{"formula": "arsenolite (As4O6)", "sg": "Fd-3m", "xc": "r2SCAN+D4", "computed Eg (direct) [eV]": 4.63, "experiment": "band gap = 4.0 eV (senarmontite type)"}
{"formula": "IPY₂", "sg": "P6₃/mmc, no. 194", "case": "no spin", "xc": "DFT-r2SCAN", "volume per atom [Å^3/atom]": 26.6}
{"formula": "CoGe₃La", "sg": "I4mm, no. 107", "xc": "DFT-r2SCAN", "elastic shear modulus [GPa]": 59, "elastic modulus (E) [GPa]": 149}
{"formula": "B₂LaNi₂", "sg": "C2/c, no. 15", "xc": "DFT-r2SCAN", "total magnetic moment per atom [μB per atom]": 0.00}
{"formula": "Lu2Hf3O9", "sg": "Cm", "xc": "DFT-r2SCAN", "volume per atom [Å^3/atom]": 12.2}
{"formula": "AlCsTe₄Zn₂", "sg": "Ama2, no. 40", "xc": "DFT-PBE", "volume per atom [Å^3/atom]": 37.9}
{"formula": "Li4TiO4", "sg": "Fmm2", "xc": "r2SCANh", "total magnetic moment per atom [μB per atom]": 0.00}
{"formula": "CsF₂OTl", "sg": "Cmc2₁, no. 36", "xc": "DFT-HSE06", "volume per atom [Å^3/atom]": 21.5}
{"formula": "Fe₃Mn₄NiO₈", "sg": "R3̄m, no. 166", "xc": "DFT-r2SCAN", "volume per atom [Å^3/atom]": 10.1}
{"formula": "AsLiSTe", "sg": "Pm, no. 6", "xc": "r2SCAN+D4", "volume per atom [Å^3/atom]": 23.7}
{"formula": "Au₃Zn", "sg": "I4/mmm, no. 139", "xc": "DFT-r2SCAN", "E_f [eV per atom]": -0.13}
{"formula": "L10 FePt", "sg": "P4/mmm", "xc": "DFT-r2SCAN", "elastic shear modulus [GPa]": 89, "elastic modulus (E) [GPa]": 234}
{"formula": "Cu₃La₃O₇", "sg": "Cm, no. 8", "xc": "DFT-r2SCAN", "E_f [eV per atom]": -2.37}
{"formula": "KCdP", "sg": "P63/mmc", "xc": "DFT-r2SCAN", "incompressibility [GPa]": 33}
{"formula": "Ir₂NbOs", "sg": "P4/mmm, no. 123", "xc": "DFT-r2SCAN", "ρ [g/cc]": 18.69, "E_coh per atom [eV per atom]": 7.70, "electronic DOS g(EF) [per eV per atom]": 0.57}
{"formula": "Cl₄Tc", "sg": "Cmce, no. 64", "xc": "r2SCAN+rVV10", "E_f [eV per atom]": -0.98}
{"formula": "Co₃Fe₂Y", "sg": "P6/mmm, no. 191", "case": "double counting: fixed, kelvin: 600", "xc": "PBEsol+DMFT at 600 K with a fixed double counting, paramagnetic", "energy gap from paramagnetic DMFT [eV]": 0.0, "largest screened local moment along one axis from paramagnetic DMFT [μB]": 2.0, "largest equal-time local moment along one axis in DMFT [μB]": 2.44}
{"formula": "Na₄P₂S₇", "sg": "Fmm2, no. 42", "xc": "r2SCAN+rVV10", "ρ [g/cc]": 2.19, "formation energy with respect to competing phases [meV/atom]": 61, "E_coh per atom [eV per atom]": 3.42}
{"formula": "BaO₆OsRb₂", "sg": "Fm3̄m, no. 225", "xc": "DD-r2SCANH with spin-orbit coupling", "computed bandgap [eV]": 3.10}
{"formula": "F₆RbTa", "sg": "Fm3̄m, no. 225", "xc": "DFT-PBE", "ρ [g/cc]": 2.89, "formation energy with respect to competing phases [meV/atom]": -73, "E_coh per atom [eV per atom]": 5.27}
{"formula": "O₇P₂V", "sg": "P2₁/m, no. 11", "xc": "DFT-PBE", "ρ [g/cc]": 3.51, "formation energy with respect to competing phases [meV/atom]": 182, "E_coh per atom [eV per atom]": 5.44}
{"formula": "double perovskite CrFeLa₂O₆", "sg": "P2₁/c, no. 14", "xc": "r2SCAN+U", "maximum on-site magnetic moment [μB]": 3.97, "Js [T]": 0.19, "energy by which FM order is favored over the best competing order [meV per magnetic atom]": -24}
{"formula": "TiPO3F3", "sg": "Pca21", "xc": "r2SCAN+rVV10", "incompressibility [GPa]": 20}
{"formula": "BCZr", "sg": "Cmcm, no. 63", "xc": "DFT-r2SCAN", "total magnetic moment per atom [μB per atom]": 0.00}
{"formula": "AlF₆MgTl", "sg": "F4̄3m, no. 216", "xc": "DFT-r2SCAN", "volume per atom [Å^3/atom]": 13.1}
{"formula": "MnCoRuSb", "sg": "F-43m", "xc": "DFT-r2SCAN", "maximum on-site magnetic moment [μB]": 3.62, "Js [T]": 1.02, "magnitude of the spin polarization at the Fermi level [%]": 87, "energy by which FM order is favored over the best competing order [meV per magnetic atom]": 165}
{"formula": "AuCs₂CuH₆", "sg": "I4/mmm, no. 139", "xc": "DFT-r2SCAN", "total magnetic moment per atom [μB per atom]": 0.00}
{"formula": "Fe₄Li₂O₇", "sg": "P2₁, no. 4", "xc": "DFT-HSE06", "total magnetic moment per atom [μB per atom]": 0.00}
{"formula": "AsO₃Sb", "sg": "Pna2₁, no. 33", "xc": "DFT-r2SCAN", "volume per atom [Å^3/atom]": 16.7, "experiment": "AsO3Sb (P21/c): volume = 16.33 Å³/atom (diffraction)"}
{"formula": "CsFeMgS₃", "sg": "Cmcm, no. 63", "xc": "r2SCAN+rVV10", "maximum on-site magnetic moment [μB]": 3.46, "Js [T]": 0.00, "energy by which FM order is favored over the best competing order [meV per magnetic atom]": -222}
{"formula": "PbAl2O4", "sg": "Cm", "xc": "DFT-PBE", "volume per atom [Å^3/atom]": 14.2, "experiment": "PbAl2O4 (P1): volume = 14.14 Å³/atom (diffraction)"}
{"formula": "BaI₃Tl", "sg": "Cmcm, no. 63", "xc": "r2SCAN+rVV10", "total magnetic moment per atom [μB per atom]": 0.00}